First-principles data

Within DFT (r2SCAN), Mo3Ni2O8 (P63mc) (+1% (0001) biaxial strain) (remark: doubtful: this method may have relaxed the cell to another structure than the given one) is found to have a strain normal to the (0001) plane of -1.037 %. TiHfTe4 (P2/m) was studied in HSE12s (remark: doubtful: it includes the strain energy of another functional's geometry), where its energy relative to the P2/c structure equals 1.76 meV/atom. IrMnMoGe (F-43m) was studied in hybrid DFT (HSE06) (remark: doubtful), where its net magnetic moment equals 0.51 μB/atom. MgTe (P42/mnm) (+1% uniaxial deformation along [100], cell otherwise fixed) was studied in RS-DDH, where its calculated smallest direct gap equals 3.544 eV and its median energy of the optical transitions equals 6.147 eV. Experimentally, unstrained MgTe (F-43m) has a band gap of 3.67 eV (2 K). Within rMS-RPBEl, ZnBa2O3 (P-3m1) is found to have a formation energy of -1.76 eV/atom. CaB4O7 (Cmcm) (+1.2% (001) biaxial strain) was studied in hybrid DFT (HSE06), where its calculated smallest direct gap equals 8.837 eV. Ti2LaNaO6 (P4/mmm) was studied in DFT (PBEsol) (remark: doubtful), where its mean electron effective mass equals 0.60 m_e. Within DFT (r2SCAN), Co5Ge (P-3m1) is found to have a volume of 11.3 Å³/atom. Within M11, BaB2O4 (R3c) (-2% uniaxial strain along [0001]) is found to have a calculated band gap of 11.78 eV. Experiment gives unstrained BaB2O4 (β, R3c) a band gap of 6.24 eV (single crystal, 298 K, indirect, optical absorption edge). Within DFT (PBEsol), Ca3PbO4 (Pm-3m) is found to have a volume of 14.7 Å³/atom. Ag3Co2Hf3 (P-62m) was studied in DFT (PBEsol), where its volume equals 16.5 Å³/atom. Ta5Te2 (I4/mmm) was studied in PET-OMat-S (machine-learned potential) (remark: doubtful: it includes the strain energy of another functional's geometry), where its formation energy equals -0.18 eV/atom. Al2Au5 (I4/mmm) (pressurized to 2.5 GPa) was studied in DFT (r2SCAN), where its volume equals 16.3 Å³/atom. CaMoSe4 (I41/a) was studied in PET-MAD-S 1.6 (machine-learned potential), where its volume equals 27.2 Å³/atom. In3Y2LaSe6 (C2/c) was studied in PET-OMat-S (machine-learned potential), where its shear modulus (Hill average) equals 19.79 GPa, its Young's modulus (Hill average) equals 49.94 GPa, its highest zone-centre vibration of the computed cell equals 180.1 cm⁻¹, its energy relative to the C2/m order with 67% unlike pairs equals 0.075 meV/atom, its Poisson's ratio (Hill average) equals 0.262 and its longitudinal speed of sound in a polycrystal equals 3.425 km/s. Within DFT (PBEsol), Al4CoIr5 (P4/mmm) (+0.5% (001) biaxial strain) is found to have a volume of 13.3 Å³/atom. Within DFT (r2SCAN), Zr3As (I-4) (cell parameters taken from Zr3Sb) is found to have a density of states within about 0.4 eV of the Fermi level of 0.779 states/eV per atom. PtMoSe3Te (Cm) (pressurized to 1.5 GPa) was studied in r²SCAN+rVV10, where its lattice constant a equals 13.39 Å, its lattice constant b equals 3.573 Å, its lattice constant c equals 6.124 Å, its density equals 8.343 g/cm³, its mean distance to the nearest neighbour equals 2.516 Å and its mean distance from the Mo site to its 8 nearest neighbours equals 2.706 Å. V4Ni (Fmmm) (at 12 GPa) was studied in DFT (PBEsol), where its bulk modulus equals 252 GPa. Within DFT (r2SCAN), Co2RuNb (Amm2) is found to have a density of states within about 0.2 eV of the Fermi level of 0.986 states/eV per atom. C6H16Cu2N2O12 (P-1) (pressurized to 1 GPa) was studied in rev-vdW-DF2, where its volume equals 8.7 Å³/atom. Experiment gives C6H16Cu2N2O12 (P-1) at ambient pressure a volume of 9.22 Å³/atom (293 K, diffraction). Within DFT (PBEsol), PuGe3 (P4/mmm) is found to have a formation energy of -0.58 eV/atom. Within LAK, Sc2O2Se (Immm) is found to have a calculated band gap of 2.61 eV. InAlSc2Se6 (Cm) was studied in r²SCAN+D3(BJ) (remark: doubtful: it includes the strain energy of another functional's geometry), where its formation energy equals -1.33 eV/atom.